compound & space group & system & method & remark & result & observed \\
\hline
Sn4Se5S3 & P3m1 & - & PET-MAD-S 1.6+D3(BJ) (machine-learned potential) & - & GH 20.30 GPa; polycrystalline Young's modulus (Hill) 51.61 GPa; relative energy vs. the Cm ordering with 58% heteroatomic pairs 3.365 meV/atom; isotropic Poisson ratio (VRH) 0.271 & - \\
hafnium tantalum carbide HfTa4C5 & R-3m & +0.5% biaxial strain in the (0001) plane & PET-OMAD-S (machine-learned potential) & - & ΔE vs. the undeformed cell 0.819 meV/atom; average of the two in-plane principal stresses (tension taken as positive) 2.327 GPa & - \\
cadmium zinc oxide CdZn2O3 & Cm & +3.6% biaxial strain in the (001) plane & PET-OMat-S (machine-learned potential) & - & ΔE vs. the undeformed cell 19.00 meV/atom; average of the two in-plane principal stresses (tension taken as positive) 5.941 GPa & - \\
wurtzite GaAs & P63mc & +2.4% biaxial strain in the (0001) plane, other dimensions held & DFT (PBE) & without LO-TO splitting & highest-frequency Γ mode without LO–TO splitting 232 cm^-1 & GaAs (P63mc): highest zone-centre phonon 267 cm⁻¹ (nanostructure, Raman scattering at room temperature) \\
ZnHgI4 & P-4m2 & - & vdW-DF2 & - & average electron effective mass 0.25 m₀ & - \\
3R-MoSSe & R3m & +2% biaxial strain in the (0001) plane, other dimensions held & PBE+D3(BJ) & - & hole effective mass (harmonic mean over directions) 0.706 m₀; ΔE vs. the undeformed cell 10.90 meV/atom; average of the two in-plane principal stresses (tension taken as positive) 4.769 GPa & - \\
Hg4SeS3 & P-43m & - & PET-OMat-S (machine-learned potential) & - & bulk modulus B 48 GPa & - \\
indium gallium nitride In3GaN4 & P3m1 & - & PET-MAD-S 1.6 (machine-learned potential) & - & formation energy from the elements -0.21 eV atom⁻¹ & - \\
CsAsI4 & Cmmm & - & r2SCAN meta-GGA & - & formation energy from the elements -0.76 eV atom⁻¹ & - \\
sodium silver chloride NaAgCl2 & R3m & - & PET-OMat-S+D3(BJ) (machine-learned potential) & - & elastic modulus C11 32.65 GPa; elastic modulus C12 29.74 GPa; elastic modulus C13 21.20 GPa; elastic modulus C33 25.58 GPa; elastic modulus C44 0.79 GPa & - \\
BaZrPI & R3m & -2.4% biaxial strain in the (10-10) plane & AM05 & doubtful & average DOS within approximately ±0.2 eV of the Fermi level 0.328 states/eV per atom & - \\
cubic ReO3 & - & +0.5% biaxial strain in the (110) plane & DFT (PBEsol) & - & ρ 7.230 g/cm^3; mean nearest-neighbour distance 1.887 Å; shortest O–X distance (X in the first shell) 1.885 Å; largest O–ligand distance in the first coordination shell 1.893 Å; (110) out-of-plane strain -0.409 % & unstrained ReO3 (Pm-3m): density 7.43 g/cm³ \\
SnSi3C4 & Amm2 & +1.6% uniaxial strain along [100], other dimensions held & DFT (PBEsol) & - & hole effective mass (harmonic mean over directions) 0.449 m₀; ΔE vs. the undeformed cell 3.711 meV/atom; σ (uniaxial, tension positive) 6.385 GPa & - \\
InPt intermetallic & Pm-3m & on the lattice of InRh & PET-OMat-S (machine-learned potential) & - & GH 37.56 GPa; polycrystalline Young's modulus (Hill) 105.8 GPa; elastic modulus C11 214.8 GPa; elastic modulus C12 183.5 GPa; elastic modulus C44 66.57 GPa; isotropic Poisson ratio (VRH) 0.409 & - \\
HfMoSe5 & I4mm & at 1 GPa & PET-OMat-S (machine-learned potential) & - & atomic volume 39.8 Å3/atom & - \\
ferroelectric orthorhombic ZrO2 & - & +3% biaxial strain in the (100) plane & DFT (PBE) & - & calculated minimum vertical band gap 3.743 eV & unstrained ZrO2 (monoclinic, P21/c): smallest direct gap 5.3 eV (electron energy loss spectroscopy) \\
Zn2SeTe & P2 & - & DFT (PBEsol) & - & average electron effective mass 0.06 m₀ & - \\
RbKS3 & Cmc21 & +3% uniaxial strain along [001] & GLLB-SC & - & calculated energy band gap 2.82 eV & - \\
LiZrPt2 intermetallic & Fm-3m & at 2 GPa & r2SCAN meta-GGA & - & lattice constant a 6.359 Å; ρ 12.61 g/cm^3; mean nearest-neighbour distance 2.754 Å & - \\
Al4N3P & Pm & - & DFT (PBE) & without LO-TO splitting & highest-frequency Γ mode without LO–TO splitting 699 cm^-1 & - \\
BiSc5Se2Te7 & - & isolated sheet & BLYP & doubtful & ionization potential 5.39 eV & - \\
Fe2PtNi2 & Cm & -1.5% biaxial strain in the (001) plane & DFT (PBEsol) & - & atomic volume 11.7 Å3/atom & - \\
Ti2N2O & Cmc21 & - & DFT (PBEsol) & - & bulk modulus B 102 GPa & - \\
antifluorite Na2Se & Fm-3m & - & HSE06@PBE & - & calculated energy band gap 2.96 eV & - \\
RbTl2CrO3 & Pnma & - & PBE+U & - & atomic volume 21.2 Å3/atom & - \\
indium aluminum phosphide InAlP2 & P-4m2 & - & LDA (VWN) & - & hole effective mass (harmonic mean over directions) 0.221 m₀ & - \\
Zn5Ga & P-6m2 & -4.5% uniaxial strain along [1-100], other dimensions held & WC & doubtful & ΔE vs. the undeformed cell 18.14 meV/atom & - \\
nickel titanium zirconium silicide Ni4TiZrSi4 & Cmmm & - & optB88-vdW & - & average DOS within approximately ±0.2 eV of the Fermi level 0.685 states/eV per atom & - \\
LiCuMnO2 & Pnma & - & PBE+U & - & lattice constant a 5.989 Å; b-axis length 3.026 Å; lattice constant c 12.43 Å & - \\
magnesium zinc oxide Mg3ZnO4 & Pm-3m & at 5 GPa & DFT-LDA & - & calculated minimum vertical band gap 3.964 eV & - \\
ruthenium silicide Ru2Si & P63/mmc & at 3 GPa & LAK & - & net magnetization 0.43 μB per atom & - \\
α-Ta2C & P-3m1 & +2% biaxial strain in the (0001) plane & SevenNet-0 (machine-learned potential) & without LO-TO splitting & highest-frequency Γ mode without LO–TO splitting 553 cm^-1 & - \\